{"formula": "Mn2N", "sg": "P63/mmc, No. 194", "case": "external pressure of 4 GPa", "xc": "r2SCAN", "relative change in volume ΔV/V0 [%]": -1.131}
{"formula": "K2MgC2O6", "sg": "R-3m, No. 166", "xc": "r2SCAN", "volume per atom [A^3/atom]": 11.9}
{"formula": "NaLaTe2", "sg": "R-3m", "xc": "LDA", "heat of formation [eV atom⁻¹]": -1.39}
{"formula": "RbK3Na2As2", "sg": "P3m1", "case": "-2% uniaxial strain along [11-20]", "xc": "HSE06", "remark": "without LO-TO splitting", "highest Γ-point phonon frequency [cm^-1]": 170}
{"formula": "AlNb2GaSb2", "sg": "P-4m2, No. 115", "xc": "PET-OMat-S (machine-learned potential)", "volume per atom [A^3/atom]": 19.7}
{"formula": "AlVO4", "sg": "F-43m", "case": "-1% biaxial strain in the (001) plane", "xc": "r2SCAN-L", "elastic strain energy [meV per atom]": 1.270, "mean in-plane stress σ∥ (positive = tensile) [GPa]": -0.725}
{"formula": "SrMg2TeO6", "sg": "R-3, No. 148", "case": "external pressure of 2.5 GPa", "xc": "r2SCAN", "relative change in volume ΔV/V0 [%]": -1.796}
{"formula": "TiTaSnSe6", "sg": "P3m1", "case": "on the lattice of HfTaSnSe6", "xc": "vdW-DF-cx", "electronic density of states near the Fermi level (within about 0.2 eV) [states/eV per atom]": 0.374}
{"formula": "LiBaN", "sg": "P42/mmc, No. 131", "xc": "PET-OMat-S (machine-learned potential)", "C44 [GPa]": 11.70, "ν_VRH": 0.311, "polycrystalline longitudinal elastic wave velocity vl [km/s]": 4.073, "transverse wave speed cT in a polycrystalline solid [km/s]": 2.135, "ΘD (elastic) [K]": 256.9}
{"formula": "CoAg3Zn4", "sg": "P4/mmm, No. 123", "xc": "PBEsol+DMFT", "computed E_gap [eV]": 0.00}
{"formula": "Ga5In3As8", "sg": "P3m1, No. 156", "xc": "r2SCAN+rVV10", "computed E_gap [eV]": 0.27}
{"formula": "beta-cristobalite AlPO4", "sg": "F-43m", "xc": "r2SCAN+D3(BJ)-ATM", "heat of formation [eV atom⁻¹]": -2.83, "lab value": "AlPO4 (P3221): formation enthalpy -2.995 eV/atom (298.15 K, HF solution calorimetry of Juza et al.)"}
{"formula": "Hf2CSb", "sg": "R-3m, No. 166", "xc": "PET-OMat-S (machine-learned potential)", "volume per atom [A^3/atom]": 17.7}
{"formula": "ScHf4Cu", "sg": "P4/mmm, No. 123", "xc": "r2SCAN", "computed E_gap [eV]": 0.00}
{"formula": "TiNi2Cu", "sg": "P4/mmm, No. 123", "xc": "r2SCAN", "in-plane ρ0 × λ (⊥ c) [10⁻¹⁶ Ω m²]": 10.59, "c-axis resistivity–mean free path product [10⁻¹⁶ Ω m²]": 33.91}
{"formula": "Cd4MgS5", "sg": "R3m", "xc": "PET-OMat-S (machine-learned potential)", "remark": "without LO-TO splitting", "highest Γ-point phonon frequency [cm^-1]": 353}
{"formula": "AgAlSTe", "sg": "I212121, No. 24", "xc": "r2SCAN", "a [Å]": 5.895, "length of lattice vector b [Å]": 6.285, "lattice parameter c [Å]": 11.07, "theoretical density [g/cc]": 4.769, "mean nearest-neighbour distance [Å]": 2.451, "average distance from Ag to its 4 nearest neighbors [Å]": 2.716}
{"formula": "NaIn2Br3", "sg": "Immm, No. 71", "xc": "PBEsol", "low-frequency dielectric constant": 18.9}
{"formula": "MgCdC2N4", "sg": "R-3m", "case": "1 + 1 superlattice", "xc": "vdW-DF", "conduction-band effective mass [mₑ]": 0.86}
{"formula": "TaNbN2", "sg": "P-6, No. 174", "xc": "PET-OMat-S (machine-learned potential)", "K0 [GPa]": 306}
{"formula": "CdSnTe2", "sg": "R-3m, No. 166", "xc": "WC", "electronic density of states near the Fermi level (within about 0.2 eV) [states/eV per atom]": 0.287, "mean magnitude of the group velocity on the Fermi surface [10⁵ m/s]": 6.174}
{"formula": "Cu2GeS2Te", "sg": "Cm", "xc": "r2SCAN", "max. Γ phonon freq. (computed cell) [cm^-1]": 374.8}
{"formula": "Ca2AuZn3", "sg": "R-3m, No. 166", "xc": "HSE06", "remark": "without LO-TO splitting", "highest Γ-point phonon frequency [cm^-1]": 201}
{"formula": "VRu2", "sg": "Immm, No. 71", "case": "biaxially strained by -0.8% in the (100) plane", "xc": "PBEsol", "electronic density of states near the Fermi level (within about 0.2 eV) [states/eV per atom]": 1.377, "mean magnitude of the group velocity on the Fermi surface [10⁵ m/s]": 3.332, "elastic strain energy [meV per atom]": 2.760, "mean in-plane stress σ∥ (positive = tensile) [GPa]": -3.921}